How well do first-principles methods describe BiCo2BP2O10 (P21/m)?

Volume: calculated: r2SCAN+U 10.93 Å³/atom | lab: 10.92 Å³/atom (293 K, diffraction)